{"formula": "TiNbGeSi₃", "sg": "C222", "xc": "DFT (PBE)", "remark": "doubtful: it includes the strain energy of another functional's geometry", "formation energy [eV per atom]": -0.49}
{"formula": "VSe (vanadium monoselenide)", "sg": "Cmcm", "case": "at 2 GPa", "xc": "DFT (PBEsol)", "volume [Å³ per atom]": 16.4, "expt.": "VSe (P63/mmc) at ambient pressure: volume 16.59 Å³/atom (diffraction)"}
{"formula": "BaSrSn₂S₆", "sg": "P-6m2", "xc": "DFT (PBEsol)", "formation energy [eV per atom]": -1.00}
{"formula": "TiIrPd₂Si₄", "sg": "Pm", "case": "-2% biaxial strain in the (001) plane", "xc": "DFT (PBEsol)", "longest distance from Ti to its first shell of neighbours [Å]": 2.465, "strain normal to the (001) plane [%]": 2.469}
{"formula": "paraelectric LiNbO3", "sg": "R-3c", "xc": "PBE+rVV10L", "formation energy [eV per atom]": -2.51, "expt.": "LiNbO3 (R3c): formation enthalpy -1338 kJ/mol, or -2.774 eV/atom"}
{"formula": "IrCo₆", "sg": "Cmcm", "xc": "DFT (PBEsol)", "spin polarisation near the Fermi level [%]": -40.62, "largest spin moment on one atom [μB]": 1.735}
{"formula": "Fe₅Pt₂Ni₄Ag", "sg": "Pmm2", "case": "+0.75% shear strain between [010] and [001]", "xc": "MACE-MPA-0 (machine-learned potential)", "energy relative to the unstrained cell [meV/atom]": 0.250, "shear stress [GPa]": 0.832}
{"formula": "CaAg₂V₂O₇", "sg": "I4/mmm", "xc": "r2SCAN meta-GGA", "largest spin moment on one atom [μB]": 0.000}
{"formula": "Ba2YGaS5", "sg": "Cmc21", "xc": "DFT (PBEsol)", "longest distance from S to its first shell of neighbours [Å]": 2.676}
{"formula": "ordered ReS₁.₅Se₀.₅", "sg": "Cm", "xc": "vdW-DF-cx", "calculated band gap [eV]": 0.00}
{"formula": "TaIrTe₄ (tantalum iridium telluride)", "case": "2D sheet, -0.5% biaxial strain in its plane", "xc": "DFT-LDA", "work function [eV]": 4.72}
{"formula": "B₃N₂As", "sg": "Cm", "xc": "rev-vdW-DF2", "formation energy [eV per atom]": -0.50}
{"formula": "CrSe", "sg": "F-43m", "xc": "DFT-LDA", "calculated band gap [eV]": 0.00}
{"formula": "Cd10SSe9", "sg": "Cm", "xc": "SevenNet-0 (machine-learned potential)", "bulk modulus [GPa]": 45}
{"formula": "PdCoNi₆", "sg": "R-3m", "case": "at 5 GPa", "xc": "DFT (PBEsol)", "net magnetic moment [μB per atom]": 0.67}
{"formula": "Bi4AsO4I", "sg": "C2/m", "xc": "r2SCAN+D3(BJ)", "remark": "doubtful: it includes the strain energy of another functional's geometry", "formation energy [eV per atom]": -0.96}
{"formula": "CdZnSSe", "sg": "P3m1", "xc": "Stillinger-Weber (force field)", "volume [Å³ per atom]": 23.8}
{"formula": "ordered In₀.₇₅Ga₀.₂₅Te", "sg": "P3m1", "case": "+1% biaxial strain in the (0001) plane", "xc": "PBE+D3(BJ)", "energy relative to the unstrained cell [meV/atom]": 1.224, "mean in-plane stress, positive in tension [GPa]": 0.542}
{"formula": "ordered Ba₀.₅Sr₀.₅F₂", "sg": "Pmn2₁", "xc": "DFT (PBE)", "lattice constant a [Å]": 4.007, "lattice constant b [Å]": 6.606, "lattice constant c [Å]": 7.734, "density [g/cm³]": 4.882, "mean distance to the nearest neighbour [Å]": 2.525, "shortest distance from Sr to its first shell of neighbours [Å]": 2.452}
{"formula": "wurtzite aluminum arsenide", "sg": "P6₃mc", "xc": "MACE-MPA-0 (machine-learned potential)", "volume [Å³ per atom]": 23.5, "expt.": "AlAs (F-43m): volume 22.67 Å³/atom (diffraction)"}
{"formula": "Rh₃PtNi₂Al₆", "sg": "P4mm", "xc": "r2SCAN meta-GGA", "density of states within about 0.4 eV of the Fermi level [states/eV per atom]": 0.370}
{"formula": "wurtzite AlN", "sg": "P63mc", "case": "+3% biaxial strain in the (0001) plane", "xc": "PBE0@PBE", "calculated smallest direct gap [eV]": 5.596, "expt.": "unstrained AlN (2H, P63mc): band gap 6.2 eV (300 K)"}
{"formula": "HfNbNi₂", "sg": "P4/mmm", "xc": "DFT (PBEsol)", "volume [Å³ per atom]": 14.8}
{"formula": "Ni₃Pd₃Sn₂", "sg": "Pmm2", "case": "on the lattice of Ni3Cu3Sn2", "xc": "DFT-LDA", "calculated band gap [eV]": 0.00}